{"compound": "Te", "space_group": "Pm-3m", "system": "neutral Te vacancy, 32-atom cell", "method": "DFT (PBEsol)", "D(E) averaged from about 0.4 eV below to about 0.4 eV above EF [states/eV per atom]": 0.568}
{"compound": "PtS (101) surface", "space_group": "P4_2/mmc", "system": "12.2-Å-thick slab", "method": "DFT (PBE)", "mean NN distance [Å]": 2.297, "film thickness (nucleus to nucleus) [Å]": 10.51, "closest atom–atom distance [Å]": 2.246}
{"compound": "AlGa2In3N6", "space_group": "Cm", "system": "carbon atom occupying a nitrogen lattice site (C_N) (site 6 of 6), dopant: C, 16.7%", "method": "DFT-LDA", "theoretical largest spacing between adjacent energy levels near the Fermi level [eV]": 0.538, "theoretical E_LUMO − E_HOMO [eV]": 0.000}
{"compound": "Bi2Se3", "space_group": "C2/m", "method": "DFT-LDA", "volume per atom [Å³/atom]": 27.3, "experiment": "Bi2Se3 (R-3m): volume = 28.38 Å³/atom (diffraction)"}
{"compound": "MoWTa", "space_group": "Fmm2", "method": "EAM (force field)", "volume per atom [Å³/atom]": 16.4}
{"compound": "TiNiSi2", "space_group": "Pmmn", "method": "DFT (PBEsol)", "volume per atom [Å³/atom]": 13.1}
{"compound": "chalcopyrite CuGaSe2", "space_group": "I-42d", "system": "(110) surface, 5.9 Å film", "method": "r2SCAN meta-GGA", "electron affinity (EA) [eV]": 4.71, "experiment": "CuGaSe2 (I-42d): electron affinity = 4 eV"}
{"compound": "Al4CuPt", "space_group": "R-3m", "method": "DFT (PBEsol)", "D(E) averaged from about 0.4 eV below to about 0.4 eV above EF [states/eV per atom]": 0.349}
{"compound": "ordered SnS1.5Se0.5", "space_group": "Pm", "system": "atomically thin sheet, 3 monolayers", "method": "PBE+D3(BJ)", "remark": "doubtful", "IP [eV]": 6.18}
{"compound": "FeCrO3", "space_group": "R-3", "system": "neutral chromium monovacancy (V_Cr), 40-site supercell", "method": "r2SCAN meta-GGA", "total spin magnetic moment of the cell [μB]": 22, "maximum spin magnetic moment on a single atom [μB]": 3.814}
{"compound": "B1 NaCl", "method": "DFT (PBEsol)", "cell parameter a [Å]": 5.611, "crystallographic density Dx [g/cc]": 2.198, "mean NN distance [Å]": 2.805, "mean nearest-neighbour (NN) distance of chlorine for a coordination number of 6 [Å]": 2.805, "experiment": "a = 5.64 Å (298 K), density = 2.15 g/cm³ (initial density of shock specimen)"}
{"compound": "WSe2", "system": "atomically thin sheet", "method": "DFT-LDA", "electron affinity (EA) [eV]": 3.67}